Calculated properties

PbSiSb2 (R3m), at 1 GPa
functional: rev-vdW-DF2
remark: doubtful: the k-mesh, or the interpolation on it, may be too coarse
DOS within ~0.2 eV of E_F: 0.384 states/eV per atom

double perovskite Cs2AgInF6, -1.5% uniaxial strain along [001]
functional: MACE-MPA-0 (machine-learned potential)
total energy per atom referenced to zero strain: 0.282 meV per atom
axial stress under uniaxial loading (tensile positive): -0.324 GPa

cubic BaSnO3 (Pm-3m), started as P4mm
functional: PW91
remark: doubtful: it includes the strain energy of another functional's geometry
ΔE (vs. Pm-3m phase): -0.02 meV per atom

MgRuO3 (Pnma)
functional: r2SCAN+rVV10
remark: doubtful: it includes the strain energy of another functional's geometry
enthalpy of formation: -1.90 eV/atom

Ge7Si5 (Cm), -2.4% biaxial strain in the (001) plane
functional: Tersoff (force field)
total energy per atom referenced to zero strain: 13.70 meV per atom
mean in-plane stress σ_∥ (positive = tensile): -4.361 GPa

indium monotelluride, free-standing 2D crystal, +2% biaxial strain in its plane
functional: PW91
total energy per atom referenced to zero strain: 4.232 meV per atom
average in-plane stress (tensile positive): 0.986 N/m

L12 PdCu3 (Pm-3m)
functional: DFT (PBEsol)
enthalpy of formation: -0.09 eV/atom

CuNiF3 (R-3c)
functional: DFT (r2SCAN)
maximum atom-resolved spin moment: 1.720 μ_B

Hg5Se4Te (I-4m2), +2% uniaxial strain along [001], other dimensions held
functional: MACE-MPA-0 (machine-learned potential)
lowest zone-center optical phonon frequency (negative if imaginary): 21.39 cm^-1

GeSb2S4 (R-3m)
functional: rVV10
mean atomic volume: 23.4 A^3/atom

tetradymite-type Sb2SeTe2, +1% biaxial strain in the (0001) plane
functional: r2SCAN+rVV10
remark: doubtful: the gap is so narrow that the bands may be crossed or inverted
calculated minimum direct energy gap: 0.082 eV
lab value: unstrained Sb2SeTe2 (R-3m): band gap 0.34 eV (296 K, optical transmission)

InScN2 (P3m1), +2% uniaxial strain along [1-100], other dimensions held
functional: DFT (PBEsol)
static ε_r: 13.5

wurtzite zinc telluride
functional: WC
enthalpy of formation: -0.25 eV/atom
lab value: ZnTe (F-43m): formation enthalpy -117.6 kJ/mol, or -0.6094 eV/atom

iron(III) bromide (R-3), +2.4% biaxial strain in the (0001) plane
functional: LDA+U
maximum atom-resolved spin moment: 3.939 μ_B
lab value: unstrained FeBr3 (R-3): ordered moment 4.9 μB (single crystal, for Fe, 4.8 K, single-crystal neutron diffraction)

KRbAu2 (Fm-3m)
functional: DFT (PBE)
G_VRH: 7.25 GPa
VRH-averaged elastic modulus E: 18.38 GPa
stiffness matrix element C11: 23.11 GPa
stiffness matrix element C12: 8.20 GPa
stiffness matrix element C44: 7.12 GPa
Hill-averaged Poisson ratio: 0.267

copper aluminum oxide (P3m1)
functional: DFT (PBE)
enthalpy of formation: -1.60 eV/atom